crystal & space group & case & functional & remark & result & measured \\
\hline
beta-Ge3N4 & P63/m & started as P63/m & DFT-r2SCAN & - & average ε$_{∞}$ 4.806 & - \\
Mg$_{2}$CdFeO$_{4}$ & P4/mmm, #123 & at 7.5 GPa & DFT-PBE & - & density of states within about 0.2 eV of the Fermi energy 0.375 states/eV per atom; spin polarization near E$_{F}$ -70.32 %; largest local magnetic moment (spin contribution) 2.533 μB & - \\
SnGeSi$_{6}$ & Pm, #6 & +1.5% axial strain in the [010] direction & GFN1-xTB (tight binding) & - & mean atomic volume 23.4 Å³/atom & - \\
LaGdB$_{12}$ & Fm$\bar{3}$m, #225 & +2% axial strain in the [110] direction & DFT-PBEsol & - & computed energy band gap 0.00 eV & - \\
Ag$_{2}$Cd & Immm, #71 & (001) in-plane biaxial strain of +2.4%, no out-of-plane cell relaxation & DFT-PBE & doubtful & E(ε) − E(0) 10.10 meV per atom & - \\
CoF2 & P42/mnm & - & DFT-PBEsol & not the ground state & largest local magnetic moment (spin contribution) 2.695 μB & ordered moment 2.57 μB (rutile, powder, for Co, neutron diffraction) \\
Al2AsSb & R3m & +2% uniaxial strain along [11-20] & DFT-r2SCAN & without LO-TO splitting & maximum zone-center phonon frequency (no LO-TO splitting) 359 cm⁻¹ & - \\
RuIr & P$\bar{6}$m2, #187 & - & DFT (LDA) & - & mean atomic volume 13.5 Å³/atom & - \\
SiGe & P3m1, #156 & +0.75% axial strain in the [0001] direction & PET-OMat-S (machine-learned potential) & without LO-TO splitting & maximum zone-center phonon frequency (no LO-TO splitting) 465 cm⁻¹ & Si0.5Ge0.5 (diamond-type random alloy, Fd-3m): highest zone-centre phonon 490 cm⁻¹ (film, 300 K, Raman scattering) \\
cubic cesium lead tribromide & Pm$\bar{3}$m, #221 & +1.5% isotropic strain within the (001) plane & LAK & - & electron band mass 0.26 m_e & - \\
brookite TiO2 & Pbca & +0.8% biaxial strain in the (010) plane & DFT-PBEsol & - & computed min. direct gap 2.276 eV & unstrained TiO2 (brookite, Pbca): band gap 3.0 eV \\
CrAlBr$_{6}$ & - & nanosheet & DFT-PBE & - & computed energy band gap 1.74 eV & - \\